First-principles data

Task: estimate the GGA-PBE result for SrCr2P2 (Cccm).
Answer: atomic volume 18 Å³ per atom

Task: estimate the PET-OMat-S (machine-learned potential) result for TaCrHfN3 (P3m1, No. 156).
Answer: stiffness matrix element C44 159.9 GPa, Voigt-Reuss-Hill Poisson ratio ν_VRH 0.301, polycrystalline longitudinal sound velocity 5.905 km/s, polycrystalline transverse sound velocity 3.148 km/s and θ_D from the mean sound velocity 481.0 K

Q: What does optB88-vdW give for Mo2Se3Te (P3m1, No. 156) (-1.5% uniaxial strain parallel to [11-20])?
A: The atomic volume is 23 Å³ per atom.

Q: What does HSE06@PBE give for InGaSe2 (P-6m2)?
A: The theoretical minimum direct band gap is 1.069 eV.

Q: What does AM05 give for a sheet of TiSn3S7Se?
A: The electron affinity χ is 5.9 eV.

Q: What does GGA-PBE give for an ultrathin sheet of GeSb2Te4?
A: The electron affinity χ is 4.2 eV.

Task: estimate the GGA-PBE result for Al2Li2Se3Te (C2, No. 5).
Answer: theoretical energy band gap 2.6 eV

Task: estimate the SevenNet-l3i5+D3(BJ) (machine-learned potential) result for 3R-WS2 (remark: without LO-TO splitting).
Answer: highest Γ-point phonon frequency 440 cm^-1
In experiments on WS2 (P63/mmc), the highest zone-centre phonon is 438 cm⁻¹ (at 300 K, by infrared reflectance, on a pressed pellet).

Task: estimate the PET-OMAD-S (machine-learned potential) result for Al4AsSb3 (Amm2, No. 38).
Answer: G_Hill 30.09 GPa and Hill Young's modulus E_H 75.95 GPa

Task: estimate the HSE06@PBE result for HfZrO4 (P-4m2, No. 115).
Answer: theoretical energy band gap 6.3 eV

Q: What does r²SCAN give for VZrHf2O8 (Cmmm, No. 65)?
A: The volumetric mass density is 7.316 g/cm^3, the nearest-neighbor distance averaged over all atoms is 2.001 Å, the lattice parameter along the a axis is 6.687 Å, the unit-cell edge length b is 6.727 Å, the unit cell dimension c is 6.329 Å and the avg. NN distance at the V site (6 neighbors) is 1.964 Å.

Task: estimate the GGA-PBEsol result for In8GeSiO16 (P-1, No. 2) (pressurized to 2 GPa) (remark: doubtful).
Answer: harmonic mean of the directional hole effective masses 4.961 m_0

Q: What does EAM (force field) give for L10 AgAu (+3% uniaxial strain parallel to [100])?
A: The frequency of the lowest Γ-point optical mode (negative values denote imaginary frequencies) is 101.0 cm^-1.

Q: What does r²SCAN give for Y3ScO6 (P3m1)?
A: The m_e* is 1.22 m_0.

Task: estimate the GGA-PBE result for ZrO2 (Pbcn, No. 60).
Answer: atomic volume 13 Å³ per atom
In the lab, ZrO2 (P21/c) shows a volume of 11.88 Å³/atom (diffraction).

Q: What does GGA-PBE give for FePt3 (C2/m, No. 12)?
A: The net magnetic moment μ is 1.0 μB per atom.
Experiment gives FePt3 (disordered fcc, Fm-3m) a saturation moment per atom of 1 μB (disordered by cold working, low temperature).

Q: What does MACE-MPA-0 (machine-learned potential) give for RuPt5Ge2Si (Pm, No. 6)?
A: The G_Hill is 35.48 GPa, the Hill Young's modulus E_H is 99.62 GPa, the Voigt-Reuss-Hill Poisson ratio ν_VRH is 0.404, the polycrystalline longitudinal sound velocity is 3.814 km/s, the polycrystalline transverse sound velocity is 1.531 km/s and the θ_D from the mean sound velocity is 208.3 K.

Task: estimate the GLLB-SC result for PtSnS3Se (P3m1, No. 156) ((0001) plane strained biaxially by -0.8%).
Answer: theoretical minimum direct band gap 1.787 eV

Task: estimate the GGA-PBEsol result for Al5CuMoW (P4/mmm, No. 123) ([110], [001] shear strain component = +0.75%).
Answer: nearest-neighbor distance averaged over all atoms 2.655 Å, minimum distance from Al to its nearest neighbors 2.654 Å and first-shell Al bond distance (max.) 2.855 Å

Task: estimate the GGA-PBEsol result for Co3Ni4Cu3 (P3m1) (-3% biaxial strain in the (0001) plane, other dimensions held).
Answer: mean density of states in a window of roughly ±0.2 eV centred on E_F 0.885 states/eV per atom, spin polarization near the Fermi level -55.13 %, maximum local spin moment 1.647 μB, ΔE vs. the undeformed cell 33.73 meV atom⁻¹ and mean in-plane stress σ_∥ (positive = tensile) -18.39 GPa

Task: estimate the GGA-PBEsol result for Hf3ZrS8 (I-42m).
Answer: theoretical minimum direct band gap 1.110 eV

Q: What does LDA (VWN) give for Mo3Cu (R-3m, No. 166) (keeping the CuAl3 lattice) (remark: doubtful)?
A: The mean density of states in a window of roughly ±0.2 eV centred on E_F is 1.230 states/eV per atom and the ⟨v_F⟩ is 2.997 10⁵ m/s.

Q: What does rev-vdW-DF2 give for 2H-WTe2 (P63/mmc)?
A: The theoretical minimum direct band gap is 0.934 eV.

Task: estimate the PBE+D3 result for HgBa (Pm-3m, No. 221).
Answer: mean density of states in a window of roughly ±0.2 eV centred on E_F 0.705 states/eV per atom, ⟨v_F⟩ 6.576 10⁵ m/s, G_Hill 14.84 GPa, Hill Young's modulus E_H 37.30 GPa, stiffness matrix element C11 40.49 GPa and stiffness matrix element C12 18.05 GPa